| Formula | Symmetry | lab value | Method | Remark | Mean atomic volume [Å³/atom] |
|---|---|---|---|---|---|
| SbTeI | C2/m, #12 | volume = 34.63 Å³/atom (diffraction) | rev-vdW-DF2 | - | 35 |
| CdGdCsSe3 | Cmcm, #63 | volume = 31.48 Å³/atom (153 K, diffraction) | revPBE+D3 | - | 31 |
| B20 AlPt | P213, #198 | - | r²SCAN+D3 | - | 14 |
| VAu2 | Cmcm | volume = 15.93 Å³/atom (diffraction) | rev-vdW-DF2 | - | 16 |
| hydroxyl topaz (Al2SiO6H2) | Pnma, #62 | - | revPBE | - | 9 |
| magnetoplumbite (Fe12PbO19) | - | volume = 10.44 Å³/atom (diffraction) | r²SCAN+D4 | - | 11 |
| demicheleite-(Br) (BiSBr) | - | volume = 26.00 Å³/atom (diffraction) | PBE+D3 | - | 27 |
| TlAsSe2 | P21/c, #14 | volume = 27.29 Å³/atom (293 K, diffraction) | revPBE | it relaxed far from the starting structure | 43 |
| Ni3B2O6 | Pnnm, #58 | volume = 9.07 Å³/atom (diffraction) | revPBE+D3 | D3 may have made this false | 9 |
| tetradymite-type Sb2Te2Se | R-3m | volume = 30.32 Å³/atom (302 K, diffraction) | DFT (PBE) | - | 33 |
| 1T-TiSe2 | P-3m1, #164 | volume = 21.80 Å³/atom (diffraction) | vdW-DF-cx | - | 21 |
| zircon VErO4 | - | volume = 13.17 Å³/atom (diffraction) | BLYP | - | 14 |
| RbH3Se2O6 | P212121, #19 | volume = 13.84 Å³/atom (diffraction) | r²SCAN+D3 | - | 13 |
| Sn5Ba | P6/mmm, #191 | - | r²SCAN0 | - | 30 |
| In2Na2GeS6 | Cc, #9 | volume = 25.07 Å³/atom (293 K, diffraction) | vdW-DF-cx | - | 25 |
| B1 BaO | - | - | DFT (PBEsol) | - | 21 |